According to PBE, PdH (Fm-3m, cubic) has a lattice constant a of 4.132 Å. In the lab, it shows a = 4.085 Å (diffraction).
According to rev-vdW-DF2, cubic Mo4GaS8 has a lattice constant a of 9.750 Å. Experimentally, Mo4GaS8 (F-43m) has a = 9.74 Å (diffraction).
At the PBEsol level, L21 AlZrNi2 shows a lattice constant a of 6.056 Å. In the lab, it shows a = 6.12 Å.
At the BEEF-vdW level, LiF shows a lattice constant a of 4.087 Å. Measurements on it find a = 4.026 Å.
According to revPBE+D3, CrB-type PdZr has a lattice constant a of 3.131 Å, a lattice constant b of 10.310 Å and a lattice constant c of 4.470 Å.
According to RPBE, Ni3Ce7 (P63mc, hexagonal) has a lattice constant a of 9.731 Å and a lattice constant c of 6.092 Å.
According to HSE06+D3, InHg7S6Cl5 (P-1, triclinic) has a lattice constant a of 7.350 Å, a lattice constant b of 10.312 Å, a lattice constant c of 13.709 Å, a cell angle α of 108.82 degrees, a cell angle β of 104.88 degrees and a cell angle γ of 94.10 degrees.
At the B3LYP level, zircon-type ScPO4 shows a lattice constant a of 6.643 Å and a lattice constant c of 5.820 Å. Experimentally, it has a = 6.574, c = 5.791 Å (zircon).
According to BLYP, body-centered cubic Li has a lattice constant a of 3.422 Å. As measured, it has a = 3.509 Å (bcc, 293 K).
At the r²SCAN level, filled skutterudite Os4EuSb12 shows a lattice constant a of 9.372 Å. Experimentally, it has a = 9.319 Å (filled skutterudite).
According to r2SCANh, rock salt CrN (Fm-3m, cubic) has a lattice constant a of 4.146 Å. In experiments on it, a = 4.14 Å (fcc metal lattice, 298 K).
According to RPBE, KSb (P21/c, monoclinic) has a lattice constant a of 7.463 Å, a lattice constant b of 7.245 Å, a lattice constant c of 13.863 Å and a cell angle β of 114.60 degrees. In the lab, KSb (P21/c) shows a = 7.156, b = 6.917, c = 13.355 Å (diffraction, on the paper's own axes).
At the r2SCAN+D3 level, CdP4 (P21/c) shows a lattice constant a of 5.247 Å, a lattice constant b of 5.139 Å, a lattice constant c of 7.618 Å and a cell angle β of 99.42 degrees. In the lab, it shows a = 5.27, b = 5.19, c = 7.66 Å (X-ray diffraction, on the paper's own axes).
According to rVV10, HgCdSBr (Cmmm) has a lattice constant a of 9.668 Å, a lattice constant b of 16.814 Å and a lattice constant c of 5.565 Å.
According to LAK, orthorhombic SiS2 has a lattice constant a of 5.580 Å, a lattice constant b of 9.775 Å and a lattice constant c of 5.546 Å. Experimentally, it has a = 5.564 Å (structure determination, on the paper's own axes).
At the r²SCAN level, VDyO4 (I41/amd, tetragonal) shows a lattice constant a of 7.123 Å and a lattice constant c of 6.276 Å. When it is measured, a = 7.135, c = 6.288 Å (diffraction).
At the r2SCANh level, LaAu2Ge2 (I4/mmm) shows a lattice constant a of 4.502 Å and a lattice constant c of 10.317 Å. As measured, it has a = 4.422, c = 10.45 Å (ThCr2Si2-type tetragonal, 300 K, powder XRD).
At the SCAN level, B20 AlPt shows a lattice constant a of 4.841 Å. Experiment gives it a = 4.864 Å (cubic chiral B20 (FeSi type), 300 K, powder XRD).
At the optB88-vdW level, Re2P (Pnma) shows a lattice constant a of 5.572 Å, a lattice constant b of 2.969 Å and a lattice constant c of 10.149 Å. As measured, Re2P (Pnma) has a = 5.54, b = 2.939, c = 10.04 Å (diffraction, on the paper's own axes).
At the vdW-DF3-opt2 level, SrLiBO3 (P21/c, monoclinic) shows a lattice constant a of 6.439 Å, a lattice constant b of 6.711 Å, a lattice constant c of 7.661 Å and a cell angle β of 122.36 degrees. Experimentally, it has a = 6.476, b = 6.684 Å (diffraction, on the paper's own axes).
At the OFR2 level, AlTa2C MAX phase (P63/mmc, hexagonal) shows a lattice constant a of 3.070 Å and a lattice constant c of 13.885 Å. In experiments on it, a = 3.079, c = 13.854 Å (polycrystal, experiment).
According to HSE06, CaTi2O4-type Cr2MgO4 has a lattice constant a of 2.844 Å, a lattice constant b of 9.474 Å and a lattice constant c of 9.654 Å. In the lab, it shows a = 2.851, b = 9.489, c = 9.679 Å (powder, X-ray diffraction, on the paper's own axes).
At the RPBE level, Rb2Zn3Se4O12 (P21/c, monoclinic) shows a lattice constant a of 14.548 Å, a lattice constant b of 7.753 Å, a lattice constant c of 15.549 Å and a cell angle β of 95.12 degrees.
According to PBE0, InGdBa2Te5 (Cmc21, orthorhombic) has a lattice constant a of 4.566 Å, a lattice constant b of 20.576 Å and a lattice constant c of 14.237 Å. Experiment gives InGdBa2Te5 (Cmc21) a = 4.501, b = 20.064, c = 14.078 Å (153 K, diffraction, on the paper's own axes).